{"formula": "CsAg3MgTe3", "sg": "Pmm2", "xc": "r²SCAN+rVV10", "V/N [Å³ per atom]": 29.8}
{"formula": "Ti16N15", "sg": "P4/mmm", "xc": "r²SCAN", "V/N [Å³ per atom]": 9.8}
{"formula": "ZrNF", "sg": "P21/c", "xc": "r²SCAN+D4", "V/N [Å³ per atom]": 12.6}
{"formula": "PaNi2Si2", "sg": "I4/mmm", "xc": "r²SCAN", "V/N [Å³ per atom]": 14.8}
{"formula": "LaZn2", "sg": "Fd-3m", "xc": "LDA", "V/N [Å³ per atom]": 19.3, "measured": "LaZn2 (Imma): volume = 23.00 Å³/atom (diffraction)"}
{"formula": "ScS2", "sg": "P-3m1", "xc": "GGA-PBE", "V/N [Å³ per atom]": 22.8}
{"formula": "RaPtP", "sg": "P213", "xc": "r²SCAN", "V/N [Å³ per atom]": 24.8}
{"formula": "Cs2Sn2O3", "sg": "Pmmn", "xc": "r²SCAN+rVV10", "V/N [Å³ per atom]": 25.4, "measured": "Cs2Sn2O3 (Pnma): volume = 26.63 Å³/atom (diffraction)"}
{"formula": "CeN", "sg": "Fm-3m", "xc": "GGA-PBE", "V/N [Å³ per atom]": 16.1, "measured": "volume = 15.73 Å³/atom (diffraction)"}
{"formula": "PbFCl-type NdOCl", "xc": "r²SCAN", "V/N [Å³ per atom]": 18.6, "measured": "volume = 18.25 Å³/atom (diffraction)"}
{"formula": "LuUO4", "sg": "P4/mmm", "xc": "r²SCAN", "V/N [Å³ per atom]": 12.3}
{"formula": "BaYAgTe3", "sg": "Cmcm", "xc": "r²SCAN+rVV10", "V/N [Å³ per atom]": 32.0, "measured": "volume = 31.42 Å³/atom (diffraction)"}
{"formula": "Ge2As2S", "sg": "Cc", "xc": "r²SCAN+rVV10", "V/N [Å³ per atom]": 23.4}
{"formula": "Y3Ni2B2N3", "sg": "I4/mmm", "xc": "r²SCAN", "V/N [Å³ per atom]": 12.0}
{"formula": "LaGeSbO6", "sg": "P312", "xc": "r²SCAN+rVV10", "V/N [Å³ per atom]": 13.2}
{"formula": "ZrGa2Al", "sg": "I-4m2", "xc": "r²SCAN", "V/N [Å³ per atom]": 17.3}
{"formula": "ZrOI2", "sg": "R3m", "xc": "r²SCAN+rVV10", "V/N [Å³ per atom]": 24.2}
{"formula": "PbAcI", "sg": "P-3m1", "xc": "r²SCAN+rVV10", "V/N [Å³ per atom]": 41.5}
{"formula": "LaIr3", "sg": "Pm-3m", "xc": "GGA-PBE", "V/N [Å³ per atom]": 17.9}
{"formula": "HgCd2F6", "sg": "Immm", "xc": "r²SCAN+rVV10", "V/N [Å³ per atom]": 13.3}
{"formula": "LiScSb", "sg": "F-43m", "xc": "r²SCAN", "V/N [Å³ per atom]": 20.5}
{"formula": "BiCuS2", "sg": "P3m1", "xc": "r²SCAN", "V/N [Å³ per atom]": 21.6, "measured": "BiCuS2 (Pnma): volume = 21.81 Å³/atom (diffraction)"}
{"formula": "VRe2Si2", "sg": "P4/mmm", "xc": "r²SCAN", "V/N [Å³ per atom]": 13.3}
{"formula": "RbCdZrF7", "sg": "Cmcm", "xc": "r²SCAN", "V/N [Å³ per atom]": 16.1}